Computed values

ordered Cs₁.₅Na₀.₅Cd₂Te₃ (F222) / DFT-HSE06 / calculated smallest direct gap: 2.36 eV
CuHgZnAlTe₄ (I4̄) / HSE06 with spin-orbit coupling / calculated energy band gap: 1.26 eV
Zr₂Ga (P6₃/mmc) / DFT-r2SCAN / formation energy per atom: -0.49 eV/atom [observed: Zr2Ga (I4/mcm): formation enthalpy -0.5535 eV/atom (powder, high-temperature direct synthesis calorimetry)]
Mg₂₄Zn₇TiS₃₂ (Pm3̄m) / DFT-PBEsol / cell volume per atom: 17.1 Å^3/atom
Sr₄Zn₂O (P4/nmm) / DFT-r2SCAN / K0: 30 GPa
PbP2N4 (Pna21), (110) surface / r2SCAN+rVV10 / surface formation energy: 1.18 J/m2
stishovite (SiO2) (P42/mnm), interstitial Li / the study of a defect (r2SCAN, against HSE06's band edges, with one trapped carrier's self-interaction removed) / defect formation energy at mid-gap under the most favorable growth conditions: 3.44 eV / energy to form the interstitial from its elemental reservoir at a mid-gap Fermi level: 1.28 eV
La3BiO6 (R-3) / DFT-r2SCAN / surface oxygen vacancy formation energy: 3.55 eV
Ba₃Nb₂VO₉ (P6₃mc) / DFT-r2SCAN / cell volume per atom: 14.0 Å^3/atom
TiGe (Pnma) / DFT-PBEsol / shear modulus: 80 GPa / modulus of elasticity: 202 GPa
In₂Te (P3̄m1), (0001) surface plane / DFT-r2SCAN (remark: on (0001), next to In) / energy barrier for dissociating gaseous CO₂ on the surface (r²SCAN): 1.51 eV / r2SCAN transition-state energy for CO₂ dissociation: 1.51 eV
ordered TaCoGe₀.₅Si₀.₅ (I4̄2d), (111) surface plane, no spin / DFT-r2SCAN (remark: may be polar) / surface formation energy: 2.90 J/m2
ZrSn (Cmcm), (111) surface, slab: large / DFT-r2SCAN / F adsorption energy (r2SCAN): -1.90 eV
Bi2Zr9N6 (P-62m) / DFT-r2SCAN / density ρ: 7.92 g/cc / formation energy with respect to competing phases: 198 meV per atom / crystal binding energy relative to isolated atoms: 6.29 eV/atom / electronic DOS g(EF): 0.38 per eV per atom
bowieite (Rh₂S₃), (100) surface plane / r2SCAN+rVV10 / surface formation energy: 1.08 J/m2
Cd₃Sb₂Br₆ (R3̄m) / vdW-DF3-opt2 / formation energy per atom: -0.69 eV/atom
Pt₂GeAsS₂ (P2₁) / DFT-r2SCAN / magnetic moment: 0.00 μB/atom
Y(O₂)(OH)·3H₂O (P2₁/m) / r2SCAN+rVV10 / formation energy per atom: -1.44 eV/atom
In₂Ga₄Si₃O₁₅ (P2₁/m) / HSEsol / formation energy per atom: -2.28 eV/atom
Cu₃PSe₂S₂ (Fmm2) / DFT-r2SCAN / formation energy per atom: -0.27 eV/atom
Cs₃NdO₃ (C2/m) / DFT-HSE06 (remark: 4f levels left out) / calculated smallest direct gap: 3.43 eV
Hf16O31Te (P1) / DFT-r2SCAN / cell volume per atom: 11.9 Å^3/atom
CsLiPt₈Cd₂In₁₃ (P4/nmm) / r2SCAN+rVV10 / cell volume per atom: 21.9 Å^3/atom
SrPd₃O₄ (Pm3̄n) / DFT-r2SCAN / magnetic moment: 0.00 μB/atom